First-principles data

We ran DFT (PBEsol) on Ga8N5P3 (space group P3m1) (+1.5% biaxial strain in the (0001) plane) and found that its calculated electronic band gap is 0.00 eV.
We ran DFT (PBE) on pyrite-type PtSb2 and found that its electronic density of states near the Fermi level (within about 0.4 eV) is 0.202 states/eV per atom.
When Fe12CrSi3 (space group Pm-3m) is calculated with DFT (PBE), the maximum site-projected spin moment is 2.600 Bohr magnetons.
We ran DFT-LDA on Mn2SSe (space group P-6m2) (+2% uniaxial strain along [1-100]) and found that its maximum site-projected spin moment is 3.419 Bohr magnetons.
When Tl3AsS3 (space group R3m) (+6.75% shear strain between [0001] and [11-20]) is calculated with DFT (PBEsol), the calculated electronic band gap is 0.69 eV.
When Pb8S7Se (space group P2/m) (+1.5% biaxial strain in the (001) plane) is calculated with r2SCAN meta-GGA, the calculated lowest direct bandgap is 0.546 eV.
When TaSe2 (space group P63/mmc) is calculated with PBE+D3(BJ), the atomic volume is 20.9 Å^3/atom. In experiments on it, the volume is 21.58 Å³/atom (diffraction).
We ran WC on NiPtV (space group Pmmm) (+1.5% biaxial strain in the (001) plane) and found that its electronic density of states near the Fermi level (within about 0.2 eV) is 0.844 states/eV per atom.
We ran DFT (PBE) on CrVSc2C4 (space group Pmmn) and found that its maximum site-projected spin moment is 0.000 Bohr magnetons.
We ran DFT (PBE) on SnFeBaTe4 (space group I-4) and found that its calculated density is 5.093 g/cm3, its avg. NN distance r_NN is 2.780 Å, its cell parameter a is 8.768 Å, its lattice parameter c is 6.975 Å and its mean distance between the iron site and the 4 closest atoms is 2.619 Å.
We ran MACE-MPA-0+D3(BJ) (machine-learned potential) on MgGeN2 (space group R3m) (-1.6% biaxial strain in the (0001) plane) and found that its E(ε) − E(0) is 6.106 meV per atom and its mean in-plane stress σ_∥ (positive = tensile) is -5.125 GPa.
When a two-dimensional crystal of FeMnTe2 is calculated with PW91, the magnetic moment is 0.95 μ_B/atom.
We ran LAK on BaCaMg4As4 (space group P2/m) (-2.4% biaxial strain in the (001) plane) and found that its atomic volume is 24.8 Å^3/atom.
We ran GFN1-xTB (tight binding) on MoW3S8 (space group R3m) (-0.75% biaxial strain in the (0001) plane) and found that its calculated electronic band gap is 1.71 eV. In the lab, Mo0.25W0.75S2 (R3m) shows a band gap of 2.27 eV (nanostructure, 1 layer, 295 K, scanning tunnelling spectroscopy).
We ran DFT (PBEsol) on TaSbO5 (space group I4mm) (at 10 GPa) and found that its cell parameter a is 5.248 Å, its lattice parameter c is 8.648 Å, its calculated density is 5.336 g/cm3, its avg. NN distance r_NN is 1.853 Å, its shortest Sb nearest-neighbour distance is 1.866 Å and its maximum distance from Sb to its first-shell neighbors is 1.874 Å.
We ran WC on Ag and found that its electronic density of states near the Fermi level (within about 0.2 eV) is 0.263 states/eV per atom and its mean Fermi speed is 14.18 10⁵ m/s.
We ran GW (G0W0@PBE) on PbFCl-type ZrOS (+2% uniaxial strain along [110]) and found that its calculated lowest direct bandgap is 1.585 eV.
When Cr4Na4PAs3 (space group Pmm2) is calculated with DFT (PBE), the electronic density of states near the Fermi level (within about 0.4 eV) is 0.493 states/eV per atom, the spin polarization ratio near the Fermi energy is -13.08 % and the maximum site-projected spin moment is 2.288 Bohr magnetons.
We ran PET-OMat-S (machine-learned potential) on Co3GeSnS2 (space group R-3m) (-1.5% biaxial strain in the (0001) plane, other dimensions held) and found that its E(ε) − E(0) is 5.028 meV per atom and its mean in-plane stress σ_∥ (positive = tensile) is -3.813 GPa.
When SnTiCa2O6 (space group R3m) is calculated with DFT (PBEsol), the atomic volume is 12.4 Å^3/atom.
When WVCO (space group R3m) is calculated with r2SCAN+rVV10 (remark: doubtful: it includes the strain energy of another functional's geometry), the ΔH_f is -0.78 eV/atom.
We ran PBE+U on FeMn2Bi3O9 (space group C2/m) and found that its atomic volume is 12.7 Å^3/atom.
We ran PET-MAD-S 1.6 (machine-learned potential) on Ti3HfO8 (space group C222) (at 16 GPa) and found that its atomic volume is 11.1 Å^3/atom.
When a sheet of In4TeS3 (+1% biaxial strain in its plane) is calculated with PW91, the calculated lowest direct bandgap is 1.839 eV.
We ran revPBE on Zr2CN (space group R-3m) and found that its electronic density of states near the Fermi level (within about 0.2 eV) is 0.257 states/eV per atom and its mean Fermi speed is 8.047 10⁵ m/s.
We ran PET-OMat-S (machine-learned potential) on PdGe (space group F-43m) and found that its energy difference ΔE with respect to the Pnma phase is 427.9 meV per atom.
We ran RPBE on NbCuO3 (space group R-3c) and found that its CBM effective mass is 0.52 m_0.
When Al2CuRu (space group P4/mmm) (-3% biaxial strain in the (100) plane) is calculated with r2SCAN meta-GGA, the calculated electronic band gap is 0.00 eV.
When Na2HCl (space group R-3m) (+1% biaxial strain in the (10-10) plane) is calculated with DFT (PBE), the atomic volume is 19.3 Å^3/atom.
When Al3InNi2 (space group Fmm2) is calculated with MACE-MPA-0 (machine-learned potential), the Voigt–Reuss–Hill shear modulus is 46.66 GPa and the E_Hill is 120.5 GPa.
When inverse Heusler AlCoMn2 (space group F-43m) (+2.4% biaxial strain in the (001) plane) is calculated with r2SCAN meta-GGA, the magnetic moment is 2.00 μ_B/atom. When unstrained AlCoMn2 (F-43m) is measured, the saturation moment per atom is 0.4825 μB (polycrystal, spontaneous magnetisation from isotherms at 2 K up to 10 T).
When MgGe2Br6 (space group P-3m1) is calculated with rVV10, the lowest zone-center optical phonon frequency (negative if imaginary) is 17.04 1/cm.